[r²SCAN] WCo8 (I4/mmm): elastic constant C13 = 135.4 GPa, elastic constant C33 = 200.6 GPa, elastic constant C44 = 143.8 GPa, largest spin moment on one atom = 1.762 μB, Poisson's ratio (Hill average) = 0.273, longitudinal speed of sound in a polycrystal = 5.221 km/s
[GGA-PBEsol] TiRh4Al5 (P4/mmm), -0.75% biaxial strain in the (001) plane: volume = 14 Å³/atom
[rVV10] C14H8Se2 (P21/c), -1% biaxial strain in the (100) plane: volume = 11 Å³/atom; vs measured: unstrained C14H8Se2 (P21/c): volume 12.07 Å³/atom (298 K, diffraction)
[r²SCAN] C3Se2 (Cmce), on the lattice of C3S2: hole mass (harmonic mean over directions) = 0.524 m_e
[EAM (force field)] Co3Ni4Pd (P2/m): bulk modulus = 172 GPa
[PET-OMat-S (machine-learned potential)] CsKZn2P2 (P-3m1) (remark: without LO-TO splitting): highest zone-center phonon frequency = 297 cm-1
[r²SCAN] Ag2MgSiO4 (I-4), at 2 GPa: mean electron effective mass = 0.39 m_e
[r²SCAN] Y2Rh6Al3B (P-6m2): density = 7.729 g/cm³, mean distance to the nearest neighbour = 2.457 Å, lattice constant a = 5.582 Å, lattice constant c = 7.062 Å, mean distance from the Rh site to its 8 nearest neighbours = 2.592 Å
[r²SCAN] CsMg3CdAs3 (Pmm2): bulk modulus = 30 GPa
[evGW@r2SCAN] C10H2F4O2S (P-1), at 4 GPa: calculated smallest direct gap = 6.036 eV
[MACE-MPA-0 (machine-learned potential)] HfMo3Ti2N6 (P3m1) (remark: without LO-TO splitting): highest zone-center phonon frequency = 530 cm-1
[PET-OMat-S (machine-learned potential)] Ru2PtNiSi4 (Amm2): formation energy = -0.5 eV/atom
[HSE] Ba2SrIn2As4 (C2/m), +2.4% biaxial strain in the (001) plane: calculated band gap = 0.6 eV
[BEEF-vdW] PtFe6Ni7 (P4/mmm), at 4.5 GPa (remark: doubtful: the average over energy may be far from the value at the Fermi level itself, and can even change the other way): density of states within about 0.4 eV of the Fermi level = 0.854 states/eV per atom
[GGA-PBEsol] Ga2AlPTe3 (Cm), on the lattice of Ga2AlPSe3: density of states within about 0.2 eV of the Fermi level = 0.083 states/eV per atom
[r²SCAN] CrNi2Te4 (C2/m) (remark: doubtful: it includes the strain energy of another functional's geometry): formation energy = -0.2 eV/atom
[DFT-LDA] Sc3InGaN5 (Imm2): calculated smallest direct gap = 1.014 eV
[r²SCAN] stannite-type CuMn2InSe4 (I-42m), -1% uniaxial strain along [110]: net magnetic moment = 0.0 μB/atom
[LAK] MgTaCu4 (F-43m) (remark: doubtful: it includes the strain energy of another functional's geometry): formation energy = 0.1 eV/atom
[MACE-MPA-0 (machine-learned potential)] Pd3PtTe6 (R3m): bulk modulus = 41 GPa
[HSE] InGaO3 II, +3.38% shear strain between [11-20] and [0001]: mean distance to the nearest neighbour = 1.987 Å, shortest distance from Ga to its first shell of neighbours = 1.917 Å, longest distance from Ga to its first shell of neighbours = 1.965 Å
[r²SCAN] K2SeCl2Br4 (I4/m): mean electron effective mass = 0.52 m_e
[r²SCAN] Fe5Pt6Co (Cmmm): density of states within about 0.4 eV of the Fermi level = 0.530 states/eV per atom, spin polarisation near the Fermi level = -49.27 %, largest spin moment on one atom = 3.351 μB
[optPBE-vdW] Ni2Nb2Si3Ge (P4mm), on the lattice of Ni2Mo2Si3Ge: density of states within about 0.2 eV of the Fermi level = 0.714 states/eV per atom
[rev-vdW-DF2] Y2CAt2 (P-3m1), on the lattice of In2CAt2: density of states within about 0.2 eV of the Fermi level = 0.145 states/eV per atom
[HSE06+D3] I2Br (C2), -0.5% uniaxial strain along [100] (remark: doubtful: it relaxed to a cell whose proportions differ from the given one's by over 8%): mean electron effective mass = 0.95 m_e
[TASK] Sr2SbI (R-3m): hole mass (harmonic mean over directions) = 0.740 m_e
[GGA-PBEsol] Sc2Rh4CdAl (P4/mmm): formation energy = -0.9 eV/atom
[SevenNet-0 (machine-learned potential)] NaAu3TiTe4 (P-43m): formation energy = -0.5 eV/atom
[PET-MAD-S 1.6 (machine-learned potential)] V10NbW (P2/m): energy relative to the C2/m order = -3.407 meV/atom
[rev-vdW-DF2] Sc3RhGaAl2SnGe (Ima2) (remark: doubtful: it includes the strain energy of another functional's geometry): formation energy = -0.7 eV/atom
[r²SCAN] Fe3Si4 (C2/m), spins alternating (010) planes: calculated band gap = 0.0 eV